First-principles data

r2SCAN meta-GGA predicts that SrZn2PtGe (I4mm) (on the lattice of SrMg2PtGe) has a resistivity times mean free path, ρλ (along c) of 11.73 10⁻¹⁶ Ω m². r2SCAN-L gives Ir3Pb2Al (P4/mmm) a formation energy of 0.0 eV/atom. r2SCAN meta-GGA gives tetragonal FeGa2Se4 (I-4) a net magnetic moment of 0.6 μB/atom. r2SCAN+D3(BJ) gives trigonal InGaPAs (P3m1) a volume of 24 Å³/atom. PBEsol+D3 predicts that rhombohedral BiAlF6 (R-3) (at 4 GPa) (remark: without LO-TO splitting) has a highest zone-center phonon frequency of 592 cm-1. optB86b-vdW gives tetragonal Mg2Zr2Cd (I4/mmm) a density of states within about 0.2 eV of the Fermi level of 0.923 states/eV per atom. HSE06 hybrid DFT gives tetragonal Cu2CdGeSe4 (I-4) (on the lattice of Cu2ZnGeSe4) a calculated band gap of 1.2 eV. Experiment gives unstrained Cu2CdGeSe4 (tetragonal stannite, I-42m) a band gap of 1.2 eV (single crystal, 300 K, optical absorption). HSE06 hybrid DFT predicts that trigonal RuCu2Al3 (P-3m1) has a density of states within about 0.2 eV of the Fermi level of 0.252 states/eV per atom. rVV10 predicts that monoclinic ZnWSe4 (C2/c) has a bulk modulus of 31 GPa. DFT (PBEsol) predicts that orthorhombic Y6Zn3Al2Ga (Immm) has a volume of 22 Å³/atom. vdW-DF-cx predicts that CaAgSb (F-43m) has a volume of 25 Å³/atom. Experimentally, CaAgSb (Pnma) has a volume of 24.75 Å³/atom (diffraction). PBEsol+DMFT gives trigonal Ta2Ru (P-3m1) a largest lasting moment of a d shell in the paramagnet of 0.027 μB, a largest instantaneous moment of a d shell of 1.504 μB and a mass enhancement of the quasiparticles of 1.038.